First-principles data

Q: What does GFN1-xTB (tight binding) give for alpha-Sn (uniaxially strained by +1.5% along [111])?
A: The energy relative to the unstrained cell is 1.787 meV/atom and the uniaxial stress, positive in tension is 1.120 GPa.

Task: estimate the GGA-PBE result for AlGaYN3 in P3m1.
Answer: electron effective mass 0.39 electron masses

Q: What does rVV10 give for ScGe2SbSe5 in P3m1 (remark: doubtful)?
A: The hole mass (harmonic mean over directions) is 0.763 m_e.

Task: estimate the GGA-PBE result for MoRe in R-3m.
Answer: volume 15 Å³ per atom

Task: estimate the PET-OMat-S (machine-learned potential) result for TiNbTaN3 in P-6.
Answer: volume 11 Å³ per atom

Task: estimate the r2SCAN+rVV10 result for PtSnSe4 in C2/m.
Answer: density of states at the Fermi level 0.067 states/eV per atom

Task: estimate the GGA-PBEsol result for CuBr in P6_3mc.
Answer: theoretical smallest direct gap 0.474 eV
As measured, CuBr (F-43m) has a band gap of 3.07 eV (1.6 K).

Q: What does MACE-MPA-0 (machine-learned potential) give for ReWO6 in Pmma?
A: The shear modulus (Hill average) is 114.0 GPa and the Young's modulus (Hill average) is 290.0 GPa.

Q: What does GGA-PBE give for Ru2Pt in Immm?
A: The lattice constant a is 2.725 Å, the lattice constant b is 3.826 Å, the lattice constant c is 8.266 Å, the density is 15.31 g/cm³ and the mean distance to the nearest neighbour is 2.663 Å.

Task: estimate the AM05 result for ordered Sn0.5Si0.5C2 in P3m1.
Answer: density of states within about 0.4 eV of the Fermi level 0.219 states/eV per atom

Task: estimate the r2SCAN+D3(BJ)-ATM result for ordered Hf0.5Zr0.5O2 in Cmmm.
Answer: bulk modulus 223 GPa

Task: estimate the non-SCC DFTB (tight binding) result for high quartz (SiO2) (uniaxially strained by +3% along [0001]).
Answer: volume 13 Å³ per atom
Experimentally, unstrained SiO2 (P6222) has a volume of 13.23 Å³/atom (diffraction).

Task: estimate the r²SCAN result for Cs2Ni3P2I2 in Fmm2 (at 2 GPa).
Answer: theoretical band gap 1.3 eV

Task: estimate the PBE+U result for MnLi2SeO6 in Pnn2.
Answer: formation energy -1.7 eV per atom

Q: What does PBEsol+D3(BJ) give for GaCu6Ge in Pmm2?
A: The density of states within about 0.2 eV of the Fermi level is 0.278 states/eV per atom.

Task: estimate the GGA-PBEsol result for Ta3HfC2 in P63/mmc.
Answer: density 14.66 g/cm³, mean distance to the nearest neighbour 2.330 Å, lattice constant a 3.112 Å, lattice constant c 20.13 Å and mean distance from the Hf site to its 12 nearest neighbours 3.099 Å

Q: What does GGA-PBEsol give for Cd3SeTe2 in P63mc?
A: The volume is 32 Å³ per atom.

Task: estimate the EAM (force field) result for PdNi3 in P-3m1.
Answer: volume 12 Å³ per atom

Task: estimate the SCAN result for PbCsCl3 in Pm-3m (in the CsHgCl3 lattice).
Answer: theoretical band gap 1.3 eV

Task: estimate the PET-MAD-S 1.6 (machine-learned potential) result for α-PdTi (uniaxially strained by +1.5% along [010]).
Answer: lowest optical phonon at the zone centre (negative if imaginary) 81.75 cm⁻¹

Task: estimate the DFT-LDA result for rhombohedral perovskite NbKO3 (uniaxially strained by +1% along [0001]).
Answer: volume 12 Å³ per atom
Experiment gives unstrained NbKO3 (P4mm) a volume of 12.98 Å³/atom (diffraction).

Task: estimate the DFT-LDA result for Ga2NbTi in Pmmm (ε_biax = -0.75% in the (001) plane).
Answer: theoretical band gap 0.0 eV

Task: estimate the EAM (force field) result for W2TaAg in Cmm2.
Answer: shear modulus (Hill average) 76.99 GPa, Young's modulus (Hill average) 204.0 GPa, Poisson's ratio (Hill average) 0.325, longitudinal speed of sound in a polycrystal 4.306 km/s, transverse speed of sound in a polycrystal 2.193 km/s and elastic Debye temperature 284.4 K

Task: estimate the SevenNet-0 (machine-learned potential) result for ThSn3 in Pm-3m (on the lattice of ThRh3) (remark: without LO-TO splitting).
Answer: highest zone-center phonon 267 cm⁻¹

Q: What does PET-OMat-S (machine-learned potential) give for Al2Ca in Fd-3m (in the CaIr2 lattice)?
A: The shear modulus (Hill average) is 67.08 GPa, the Young's modulus (Hill average) is 164.6 GPa, the elastic constant C11 is 185.7 GPa, the elastic constant C12 is 57.73 GPa, the elastic constant C44 is 69.24 GPa and the Poisson's ratio (Hill average) is 0.227.

Q: What does GGA-PBE give for ordered W0.5Mo0.5O3 in P4mm (uniaxially strained by +0.8% along [100])?
A: The energy relative to the unstrained cell is 0.580 meV/atom and the uniaxial stress, positive in tension is 1.619 GPa.

Q: What does r²SCAN give for SnGeSi2O8 in Cmm2 (remark: doubtful: it includes the strain energy of another functional's geometry)?
A: The formation energy is -2.3 eV per atom.

Task: estimate the DFT-LDA result for ordered Zr0.5Ti0.5O2 in P-3m1 (remark: doubtful: it includes the strain energy of another functional's geometry).
Answer: formation energy -3.3 eV per atom
As measured, ZrTiO4 (Pbcn) has a formation enthalpy of -2024.1 kJ/mol, or -3.4964 eV/atom (298 K).

Task: estimate the PET-OMAD-S (machine-learned potential) result for Na3HF2 in C2/m (uniaxially strained by -0.8% along [100]).
Answer: energy relative to the unstrained cell 0.180 meV/atom and uniaxial stress, positive in tension -0.565 GPa

Q: What does GGA-PBEsol give for TiHfPb2O6 in P4/mmm (remark: doubtful)?
A: The electron effective mass is 0.73 electron masses.

Task: estimate the DFT-LDA result for rutile MgF2 (ε_biax = -3.6% in the (001) plane).
Answer: volume 10 Å³ per atom
As measured, unstrained MgF2 (P42/mnm) has a volume of 10.73 Å³/atom (diffraction).

Task: estimate the PET-OMat-S (machine-learned potential) result for cubic LaAlO3 in Pm-3m (+0.5% biaxial strain in the (001) plane).
Answer: energy relative to the unstrained cell 0.577 meV/atom and mean in-plane stress, positive in tension 1.691 GPa